DFT results

Crystal	Space group	System	Theory	Remark	Computed Eg [eV]	experiment
Ag2BaGeSSe3	P1, no. 1	+2% axial strain along [100] at fixed cross-section	DFT-HSE06	-	1.23	-
F2OSe	Pca21, no. 29	pressurized to 4 GPa	r2SCAN0	-	6.09	-
BiPO4	Cmcm	-	DFT-r2SCAN	-	4.37	BiPO4 (P21/c): band gap 4.49 eV (powder, diffuse reflectance)
MgTe3Zn2	Cmc21, no. 36	-	DFT-HSE06	-	2.61	-
zinc-blende SeZn	F-43m, no. 216	strained +3.38% in shear between [110] and [001]	GLLB-SC	-	2.14	unstrained SeZn (F-43m): band gap 2.69 eV (direct)
TiCu2Al	F-43m	on the lattice of TiCu2Ga	WC	-	0.00	-
AuIn2Pd	P4/mmm, no. 123	pressurized to 5 GPa	DFT-PBEsol	-	0.00	-
AgAlCd2Te4	I-42m, no. 121	ε_biax = +3% in the (001) plane	WC	-	0.65	-
AlCu2Ni2	I4/mmm, no. 139	+2% biaxial strain in (001), no Poisson relaxation	DFT-HSE06	doubtful: it relaxed to a cell whose proportions differ from the given one's by over 8%	0.00	-
Cl2IRb	P63/mmc, no. 194	-	DFT-HSE06	-	3.43	-
InAl3N3As	R3m	+0.75% biaxial strain in the (0001) plane	DFT-r2SCAN	-	0.00	-
AlLuMgO4	Imma, no. 74	+2% axial strain in the [010] direction	r2SCAN50	-	8.31	-
AsBrCaSr	R3m, no. 160	-	WC	-	1.35	-
As5Ga8Sb3	R3m, no. 160	keeping the Al8As5Sb3 lattice	r2SCAN+D3(BJ)-ATM	-	0.00	-
HgMgS2	I-42d, no. 122	-	DFT-HSE06	-	2.26	-
CdIn2Mg2Zn	P-4m2, no. 115	-	HSE12s	-	0.00	-
As5In6N	P31m, no. 157	-	BEEF-vdW	-	0.00	-
LaSCl	Pnma	-	GW (G0W0@r2SCAN)	-	3.23	-
As3SbSn2Zn2	C2, no. 5	-	DFT-HSE06	-	0.45	-
AlB2N5Sc2	R3m, no. 160	-	DFT-HSE06	-	1.39	-
Ca2Ga4SSe7	Pm, no. 6	-	DFT-HSE06	-	2.79	-
cooperite (PtS)	-	-	DFT-r2SCAN	-	0.69	optical gap 0.8 eV (298 K)
MgSbTa	P4/nmm, no. 129	keeping the MgHfSb lattice	DFT-HSE06	-	0.00	-
I6LuSb	C2, no. 5	-	HSE06+D3(BJ)	-	2.93	-
BeBrCl2Cs	Cc, no. 9	-1.2% axial strain in the [100] direction	r2SCANh	-	6.52	-
GeTiO4	Cc	-	GW (G0W0@r2SCAN)	doubtful: the step to a band edge, which was taken from another method's bands, may not hold here	6.97	-
F6LiTlZr	P312, no. 149	ε_biax = -1.5% in the (0001) plane	DFT-r2SCAN	-	5.84	-
CaH4KRb	I4mm, no. 107	-	evGW0@r2SCAN	-	6.71	-
AsKZn	P4/nmm, no. 129	-	r2SCAN0	-	1.69	-
O6PbRaS	P312, no. 149	-	DFT-HSE06	-	2.99	-
CSn	Imm2, no. 44	-	HSE03	-	0.00	-
Ag2HgSiS3Se	Cm	-	DFT-r2SCAN	-	0.69	-